Computed values

compound & space group & observed & method & volume [Å³ per atom] \\
\hline
Ba$_{2}$SmInSe$_{5}$ & Cmc2$_{1}$ & volume = 29.67 Å³/atom (153 K, diffraction) & r2SCAN+rVV10 & 30 \\